DFT results

ordered Hg₀.₅Zn₀.₅S [#115] by HSE06+D3 -> formation energy -0.59 eV/atom
RhAsS [#198] by r²SCAN+rVV10 -> density ρ 7.18 g/cc, E_compound − E_competing phases 7 meV per atom, E_coh 4.75 eV/atom [experimental value: RhAsS (pyrite-type derivative): density 7.22 g/cm³ (298 K, X-ray density)]
MgZrN₂ [#166] by r2SCAN -> compression modulus 190 GPa
BaMg₉Cd₂ [#141] by phonons alone in r²SCAN, at 300 K -> electron MFP at 300 K (r²SCAN, incl. SOC correction if any) 12.8 nm, resistivity due to phonon scattering at 300 K, calculated with the r2SCAN functional and any correction for spin-orbit interaction 28.80 μΩ cm
HfTiN [#156] by PBEsol -> formation energy -1.32 eV/atom
CdAlBiTe [#29] by r²SCAN+rVV10 -> density ρ 5.99 g/cc, E_compound − E_competing phases 17 meV per atom, E_coh 2.77 eV/atom
Sr₅Nb₄O₁₅ [#164], gap: HSE06 by MPB, on r²SCAN with the gap of HSE06 -> lower wavelength bound of a waveguide's anomalous-dispersion regime 627 nm
SrMg₃GeN₄ [#8] by r2SCAN -> compression modulus 115 GPa
Ga₇Te₁₀ [#155] by HSE06 -> theoretical minimum vertical gap between the valence and conduction bands 1.64 eV, bandgap calculated with spin–orbit coupling (SOC) 1.49 eV
Nd₂Zn₁₅Ge₂ [#166] by r2SCAN (remark: 4f moments left out) -> magnetic moment 0.00 μB per atom
Zr₅AgPb₃ [#193] by r2SCAN -> V/N 22.4 Å3/atom
chalcopyrite CuBSe₂ [#122] by HSEsol -> formation energy -0.27 eV/atom
WO3 [P21/c] by r²SCAN+rVV10 -> V/N 12.7 Å3/atom [experimental value: WO3 (P4/nmm): volume 13.83 Å³/atom (diffraction)]
ThCo₂Ni₃ [#65] by r2SCAN -> maximum magnetic moment on an individual atom 1.69 μB, saturation magnetic polarisation J_s 0.48 T, unsigned degree of spin polarisation at E_F 59 %, ferromagnetic stabilization energy relative to the lowest competing magnetic order 17 meV per magnetic atom
Sr₄GeAs₄ [#218] by r²SCAN+rVV10 -> formation energy -1.20 eV/atom
NaNbO3 [R3c] by r²SCANh -> V/N 11.9 Å3/atom [experimental value: volume 11.93 Å³/atom (84 K, diffraction)]
Ca₃Ga₂Ge₄O₁₄ [#5] by r2SCAN -> largest principal value of the r2SCAN BTE lattice thermal conductivity tensor at 300 K 1.59 W m-1 K-1
MnVO₄ [#63], temperature: 300 by Boltzmann equation in r²SCAN -> mean ratio of phonon line width to phonon frequency at 300 K (DFT-BTE, r2SCAN) 2.68 %, r2SCAN BTE coherent share of κ_lat at 300 K 6.06 %
orthorhombic NiGe [Pnma], (210) surface, no spin by r2SCAN -> work function φ 4.97 eV
MgFe₄ [#87] by r2SCAN -> maximum magnetic moment on an individual atom 2.78 μB, saturation magnetic polarisation J_s 1.84 T, unsigned degree of spin polarisation at E_F 56 %, ferromagnetic stabilization energy relative to the lowest competing magnetic order 61 meV per magnetic atom
CdIn4As4Se [R3m] by r2SCAN -> ε_elec from r2SCAN 12.31
SrCaSn [#62] by Boltzmann equation in r²SCAN+rVV10 -> r2SCAN BTE coherent share of κ_lat at 300 K 5.01 %, anisotropy factor κ_lat(max)/κ_lat(min) at T = 300 K from the BTE with the r2SCAN meta-GGA 1.23, smallest principal value of the lattice thermal conductivity tensor at 300 K from the Boltzmann transport equation with r²SCAN 1.97 W m-1 K-1, mean ratio of phonon line width to phonon frequency at 300 K (DFT-BTE, r2SCAN) 1.27 %, r²SCAN+rVV10 κ_l,avg at T = 300 K 2.17 W m-1 K-1
Sc₅Ga₂Sb (011) surface [#63] by r²SCAN+rVV10 -> γ_surf 1.49 J m⁻²
Mn₃Pd₇ (40-1) surface [#12] by r²SCAN+rVV10 -> γ_surf 2.11 J m⁻²
GaTiTaO₆ (113) surface [#33] by r2SCAN -> γ_surf 1.30 J m⁻²
CaPd₄Te₂ [#136] by r2SCAN (remark: with spin-orbit coupling) -> E_compound − E_competing phases 42 meV per atom
Sr₃Pd₂As₃ [#63] by r²SCAN, with independent particles -> thin-film extinction coefficient (k) at λ = 248 nm 1.53, optical constant n of the film at a wavelength of 248 nm 2.03
ordered HgTe₀.₂₅Se₀.₇₅ [#215] by r²SCAN+rVV10 -> magnetic moment 0.00 μB per atom
inverse trirutile Cr₂WO₆, temperature: 300 by HSE06 (remark: without scattering by spins) -> lattice thermal conductivity along the most conductive direction at 300 K from the Boltzmann transport equation with HSE06 25.60 W m-1 K-1, orientation-averaged phonon thermal conductivity at 300 K excluding phonon-isotope scattering (BTE with the HSE06 hybrid functional) 25.25 W m-1 K-1, κ_ph(300 K) along a from HSE06 Boltzmann transport calculations 24.59 W m-1 K-1, lattice thermal conductivity κ_b at 300 K from HSE06 BTE calculations 24.59 W m-1 K-1, component of the lattice thermal conductivity tensor along c at 300 K (DFT-HSE06, BTE) 25.60 W m-1 K-1
AgCuIn2Se4 [I-4] by Boltzmann equation in r²SCAN+rVV10 -> r2SCAN BTE coherent share of κ_lat at 300 K 6.07 %, anisotropy factor κ_lat(max)/κ_lat(min) at T = 300 K from the BTE with the r2SCAN meta-GGA 1.15, smallest principal value of the lattice thermal conductivity tensor at 300 K from the Boltzmann transport equation with r²SCAN 1.65 W m-1 K-1, mean ratio of phonon line width to phonon frequency at 300 K (DFT-BTE, r2SCAN) 4.18 %, r²SCAN+rVV10 κ_l,avg at T = 300 K 1.81 W m-1 K-1
RbY(TeO₃)₂ [#62] by r2SCAN -> κ_ph,a (300 K, r2SCAN BTE) 0.88 W m-1 K-1, r2SCAN lattice thermal conductivity κ_L in the b direction at 300 K from the phonon Boltzmann equation 1.88 W m-1 K-1, lattice contribution to the c-axis thermal conductivity at 300 K from Boltzmann transport theory at the r2SCAN level 0.75 W m-1 K-1, Λ at κ_cum/κ_L = 0.5 (r2SCAN phonon BTE, 300 K) 12.5 nm, κ_L (avg., isotopically pure, 300 K, r2SCAN-BTE) 1.18 W m-1 K-1, τ_4ph⁻¹/τ_tot⁻¹ for heat-carrying modes (r2SCAN-BTE, T = 300 K) 20.5 %
Nd₃ZnO [#63] by r2SCAN -> ρ(300 K) for 8 nm × 8 nm wire (r2SCAN, SOC-corrected where applicable) 98.5 μΩ cm, τ_Drude (300 K, r2SCAN, SOC-corrected where applicable) 7.0 fs, ρ_ph(77 K) from Ziman's formula (r2SCAN, with any SOC correction) 18.23 μΩ cm, unscreened plasma frequency (r2SCAN, spin-orbit corrected where applicable) 2.76 eV, d ln ρ_e-ph/dT at T = 300 K (r2SCAN, SOC-corrected where applicable) 0.349 % per K, resistivity anisotropy ρ_max/ρ_min 1.20